At the r2SCAN level, A-type cerium(III) oxide (remark: in its own antiferromagnetic order) shows a net magnetization of 0.00 μB per atom.
At the BEEF-vdW level, GdRu2 (P63/mmc) shows an atomic volume of 18.4 Å^3/atom.
According to revTPSS, chalcopyrite manganese germanium diarsenide has a theoretical band gap of 0.70 eV.
According to BLYP, BaNd2ZnO5 (I4/mcm) has a lattice parameter along the a axis of 6.909 angstrom and a lattice constant c of 11.818 angstrom. In experiments on BaNd2ZnO5 (I4/mcm), a = 6.76, c = 11.546 Å (tetragonal, x-ray powder Rietveld refinement).